Computed values

formula & symmetry & case & theory & remark & ω_max(Γ) [cm⁻¹] & lab value \\
\hline
trigonal Te & P3121 & +1.5% biaxial strain in the (11-20) plane & PBE+D3(BJ) & without LO-TO splitting & 125 & unstrained Te (hexagonal (trigonal) tellurium, P3121): highest zone-centre phonon = 141.1 cm⁻¹ (Raman) \\